Q: What does Stillinger-Weber (force field) give for Zn8SeTe7 in P-42m?
A: The volume is 27.6 Å³ per atom.

Q: What does DFT-r2SCAN give for Cd3HgZn2Te6 in Cm (+1% biaxial strain in the (100) plane)?
A: The volume is 33.1 Å³ per atom.

Task: estimate the DFT (LDA) result for Al3P2As in P6_3mc.
Answer: volume 20.9 Å³ per atom

Q: What does PET-OMat-S (machine-learned potential) give for AlN in R3m (uniaxial strain ∥ [0001]: +1.6%)?
A: The volume is 10.8 Å³ per atom.
Experiment gives unstrained AlN (P63mc) a volume of 10.43 Å³/atom (diffraction).

Task: estimate the DFT-PBEsol result for TaRu5Al4 in P4/mmm.
Answer: volume 13.7 Å³ per atom

Task: estimate the DFT-PBEsol result for Mg2LaInSi in I4mm.
Answer: volume 23.4 Å³ per atom

Q: What does PET-OMat-S (machine-learned potential) give for Hf3N4 in C2/m?
A: The volume is 13.2 Å³ per atom.
Experimentally, Hf3N4 (I-43d) has a volume of 10.75 Å³/atom (diffraction).

Q: What does BEEF-vdW give for Na3AuO in Pm-3m (+1% (001) biaxial strain)?
A: The volume is 20.2 Å³ per atom.